Calculated properties

- CrNi₂ (space group #71), on the lattice of MoNi2: OFR2 electronic DOS in a window of about ±0.2 eV centered on the Fermi energy 1.068 states/eV per atom, average electron speed at the Fermi level 2.501 10⁵ m/s
- V₂CN (space group #187): MGGAC electronic DOS in a window of about ±0.2 eV centered on the Fermi energy 0.545 states/eV per atom, average electron speed at the Fermi level 4.208 10⁵ m/s
- SrAgSn (space group #194): SOGGA (remark: doubtful) electronic DOS in a window of about ±0.2 eV centered on the Fermi energy 0.642 states/eV per atom
- TiTaNb (space group #156): PBEsol+SOC electronic DOS in a window of about ±0.2 eV centered on the Fermi energy 1.470 states/eV per atom, average electron speed at the Fermi level 2.773 10⁵ m/s
- D03 Fe₃Ge, +3% biaxial strain in the (110) plane, other dimensions held: DFT-r2SCAN electronic DOS in a window of about ±0.2 eV centered on the Fermi energy 0.784 states/eV per atom, average electron speed at the Fermi level 3.375 10⁵ m/s, spin polarization near the Fermi level -54.11 %, largest atomic spin magnetic moment 2.783 Bohr magnetons, strain energy 19.44 meV atom⁻¹, average in-plane stress (tensile positive) 6.916 GPa [experiment: unstrained Fe3Ge (Pm-3m): ordered moment = 2.2 μB (for Fe, magnetization and Mossbauer spectroscopy)]
- MnCoSi₄ (space group #123): r2SCAN+SOC electronic DOS in a window of about ±0.2 eV centered on the Fermi energy 0.510 states/eV per atom, largest atomic spin magnetic moment 0.658 Bohr magnetons, magnitude of the largest atomic orbital magnetic moment 0.019 Bohr magnetons
- PdPtH6 (space group R-3): DFT-r2SCAN electronic DOS in a window of about ±0.2 eV centered on the Fermi energy 0.124 states/eV per atom
- ScCu₂Sn₃ (space group #191), on the lattice of ScCu2Al3: DFT-PBEsol electronic DOS in a window of about ±0.2 eV centered on the Fermi energy 0.456 states/eV per atom
- NbVW (space group #74): DFT-r2SCAN electronic DOS in a window of about ±0.2 eV centered on the Fermi energy 0.450 states/eV per atom, direction-averaged Drude plasma frequency 4.334 eV, ρ_0λ averaged over transport directions 14.60 10⁻¹⁶ Ω m²
- Mg2ScSn (space group P4/mmm): r2SCAN+SOC electronic DOS in a window of about ±0.2 eV centered on the Fermi energy 0.350 states/eV per atom, average electron speed at the Fermi level 6.753 10⁵ m/s
- CaCu₂Al₃ (space group #191): DFT-HSE06 electronic DOS in a window of about ±0.2 eV centered on the Fermi energy 0.239 states/eV per atom
- MgSc₂Se (space group #166): DFT-PBEsol electronic DOS in a window of about ±0.2 eV centered on the Fermi energy 0.721 states/eV per atom, average electron speed at the Fermi level 2.831 10⁵ m/s, G_Hill 30.36 GPa, E_Hill 77.07 GPa, C11 108.6 GPa, C12 24.42 GPa